formula  symmetry  case  method  remark  phonon-limited resistivity at 300 K [μΩ cm]  observed
ZrHfCAs  P3m1  -  PBEsol  doubtful  98.1  -
NbIr3  Pm-3m  on the lattice of HfIr3  PBEsol  -  9.0  -
L10 ZnPd  P4/mmm  -  PBEsol  -  3.8  -
D022 Al3Ti  -  under 3 GPa  PBEsol  -  9.2  Al3Ti (I4/mmm): resistivity 20 μΩ cm (film, approximate value)
alpha-Ti  P63/mmc  -  PBEsol  doubtful  52.0  resistivity 42 μΩ cm (α, hcp, 293 K)
rutile-type RuO2  -  +1.5% uniaxial strain parallel to [110]  PBEsol  -  48.8  unstrained RuO2 (P42/mnm): resistivity 40 μΩ cm (298 K)
Cu2La  P6/mmm  -  r2SCAN  -  19.5  -
Ta2W  P-3m1  -  PBEsol  -  10.9  -
inverse perovskite InTi3C  -  -  PBEsol  -  40.3  -
B2 GaCo  Pm-3m  -  PBEsol  -  7.5  -
hcp Cd  P63/mmc  +4.5% shear strain between [0001] and [11-20]  PBEsol  -  8.3  unstrained Cd (hcp, P63/mmc): resistivity 6.83 μΩ cm (293 K)
AlRu2Nb  P4/mmm  -  PBEsol  -  12.3  -
fcc Cu  -  +1.6% (001) biaxial strain  PBEsol  -  1.7  unstrained Cu (Fm-3m): resistivity 1.68 μΩ cm (bulk)
fcc Ca  Fm-3m  -  PBEsol  doubtful  9.2  resistivity 3.36 μΩ cm (polycrystal, 293 K, handbook value)
CrB-type TaB  -  -  PBEsol  -  8.6  resistivity 100 μΩ cm (rhombic)
anti-NiAs-type NbN  -  -1.2% (0001) biaxial strain  r2SCAN  -  17.9  unstrained NbN (cubic, Fm-3m): resistivity 58 μΩ cm
alpha-WC  -  -  r2SCAN  -  12.8  resistivity 19.2 μΩ cm (printed as conductivity)
kotulskite (PdTe)  P63/mmc  -  r2SCAN  -  27.5  resistivity 61.7 μΩ cm (NiAs-type hexagonal, single crystal, 300 K, four-probe resistivity)
Au  Fm-3m  -  PBEsol  -  2.4  resistivity 2.3 μΩ cm (fcc, 293 K)
NbSiC2  P3m1  -  PBEsol  doubtful  107.0  -
face-centered cubic Al  -  under 5 GPa  PBEsol  -  2.0  Al (Fm-3m) at ambient pressure: resistivity 2.6 μΩ cm (bulk)
Ir2P  Fm-3m  -  r2SCAN  -  3.8  -
fluorite-type CoSi2  -  -3% uniaxial strain parallel to [001]  r2SCAN  -  9.0  unstrained CoSi2 (fluorite, Fm-3m): resistivity 15 μΩ cm (298 K, approximate)
rock-salt TiC  Fm-3m  +0.8% biaxial strain in the (001) plane  r2SCAN  -  12.5  unstrained TiC (Fm-3m): resistivity 58.8 μΩ cm (298 K)
Sn2Rh3S2  R-3m  in the unit cell of Ni3Sn2S2  PBEsol  -  89.0  -
B2 LaMg  Pm-3m  -  PBEsol  doubtful  41.0  -
NbHfN  P3m1  -  PBEsol  -  33.6  -
fcc Li  -  +1.2% (110) biaxial strain  PBEsol  -  9.5  unstrained Li (Im-3m): resistivity 9.35 μΩ cm (298 K)
NiCuAl  P3m1  -  r2SCAN  -  7.8  -
α-Zr  P63/mmc  +1.2% uniaxial strain parallel to [11-20]  PBEsol  -  52.3  unstrained Zr (P63/mmc): resistivity 41 μΩ cm (293 K, soft)
AlB2-type NbB2  -  -  r2SCAN  -  9.8  resistivity 32 μΩ cm (300 K)
AlB2-type LuB2  -  -  r2SCAN  -  10.2  -